BeInF3(120) (Pca21) by r²SCAN+rVV10 => surface formation energy 0.24 J/m²
Si, doped with 10^19.2 cm⁻³ B, grown at 1100 °C by HSE with exchange set by host (25% Si, 33% Ge) => log₁₀(p/cm⁻³) 19.20, acceptor level measured from the valence-band edge 0.0283 eV, chemical-potential supersaturation -0.125 eV
Li2PbCl6(0001) (R-3) by band alignment in G0W0 (on r²SCAN's bands) => quasiparticle ionisation energy (IE) from G_0W_0 9.78 eV, one-shot GW electron affinity at the most stable facet 5.81 eV
CeTaC2 (R-3m) by r²SCAN => cell volume per atom 13.6 Å³/atom
CeNiGa2 (Cmcm) by r²SCAN (remark: the magnetic order is undecided) => largest local moment 0.94 Bohr magnetons, volume magnetization μ0M 0.16 T, magnitude of the spin polarisation P at the Fermi energy 43 %, energy of the lowest non-ferromagnetic order relative to the ferromagnetic state 1 meV per magnetic atom
cobalt monoboride (CoB) (Cmcm), (010) surface plane, spin-restricted by r²SCAN => surface formation energy 2.80 J/m²
CsNi2P2 (I4/mmm) by r²SCAN+rVV10 => heat of formation -0.58 eV/atom
ThPb3 (Pm-3m) by PBE => theoretical band gap 0.00 eV; vs experimental value: band gap = 0 eV (a metal, no gap)
BaCaYAlPo5 (Cmc21) by r²SCAN+rVV10 => density 6.92 g/cm^3, cohesive energy 3.98 eV/atom
Tl3ErTeO6 (R-3c) by a learned potential, on slabs that it relaxed and DFT didn't => weighted surface energy ⟨γ⟩ from the Wulff construction (slabs optimised with an ML potential, not with DFT) 0.34 J/m², relative area of the predominant {hkl} family on the equilibrium crystal shape (ECS), from MLIP-optimized slabs without DFT reoptimization 81 %, equilibrium crystal shape (ECS) flatness (slabs relaxed by ML potential, not DFT) 1, Wulff shape elongation (MLIP-relaxed slabs, no DFT relaxation) 2.51, ECS sphericity from MLFF-relaxed slabs without DFT relaxation 0.81
TlBiMoO6 (Fmm2) by r²SCAN+U => magnetic moment 0.00 μB/atom
Li2CaO2 (P-3m1) by DD-r²SCANH => DD-r²SCANH Eg(min. direct) − Eg(fundamental) 0.44 eV
Cs3W2Co4As6 (I4/mmm) by r²SCAN => cell volume per atom 22.7 Å³/atom
Ge2TeS3(100) (C2) by r²SCAN+rVV10 => surface formation energy 0.59 J/m²
SrSc2Sb (Cmcm) by r²SCAN+rVV10 => theoretical band gap 0.00 eV
LiThCu2P2 (P-3m1) by r²SCAN => magnetic moment 0.00 μB/atom
CsBi2F7 (Pmmn) by r²SCAN => heat of formation -2.70 eV/atom
SnS:Na (N_Na = 10^17.5 cm⁻³, T_growth = 700 °C, anion share = 1) by our DFT code (r²SCAN) (remark: in holes, at the solubility limit) => log10 doping limit (cm⁻³) 20.74
SmTh2N2F5 (P3m1) by r²SCAN => density 8.59 g/cm^3, decomposition energy (negative if stable) 68 meV/atom
25% MoS2-alloyed WS2:Ti (N_Ti = 10^17.5 cm⁻³, T_growth = 1025 °C, anion share = 1) by VASP (PBEsol) (remark: an upper limit) => log10 of the compensating charge density in cm⁻³ 12
GaAs–GaP alloy (50% GaP) doped with Be to 10^18.55 cm⁻³, grown at 800 °C, anion share 0.57 and a hydrogen partial pressure of 10^−1 bar, with a post-growth anneal at 550 °C by HSE (33% exact exchange) defect and phase energies in mass action => chemical-potential supersaturation -0.355 eV
Mg2B3N3Te2 (P321) by HSE06+D3 => cell volume per atom 17.7 Å³/atom
Zn2In2S5 (R3m) by r²SCAN+rVV10 => density 4.45 g/cm^3, decomposition energy (negative if stable) 78 meV/atom, cohesive energy 3.46 eV/atom
NaCa4HO4 (I4/m), (110) surface by r²SCAN+rVV10 => surface formation energy 0.97 J/m²
titanium dioxide(B) (C2/m) by r²SCAN+rVV10 => heat of formation -3.37 eV/atom; vs experimental value: TiO2 (phase not stated): formation enthalpy = -944.7 kJ/mol (298 K)
EuPb2Bi2 (P-3m1) by r²SCAN+rVV10 (remark: the magnetic order is undecided) => magnetic moment 1.40 μB/atom
K2Pd3As(10-11) (R-3m) by r²SCAN => work function φ 1.47 eV
AgZn2AlSe4 (I-42m) by r²SCAN+rVV10 => cell volume per atom 23.3 Å³/atom
CuAlSiSe4 (I-4) by r²SCAN+rVV10 => density 4.64 g/cm^3, decomposition energy (negative if stable) 22 meV/atom, cohesive energy 3.97 eV/atom; vs experimental value: CuAlSiSe4 (tetragonal): density = 4.23 g/cm³
ZnMoO4·H2O (Fddd) by r²SCAN => electronic contribution to the dielectric constant from r2SCAN 2.49
CdBeO2 (Pna21) by r²SCAN+rVV10 => density 6.12 g/cm^3, decomposition energy (negative if stable) 96 meV/atom, cohesive energy 4.80 eV/atom
double perovskite Cs2NaLuCl6 by r²SCAN+rVV10 => density 3.83 g/cm^3, decomposition energy (negative if stable) -32 meV/atom, cohesive energy 4.02 eV/atom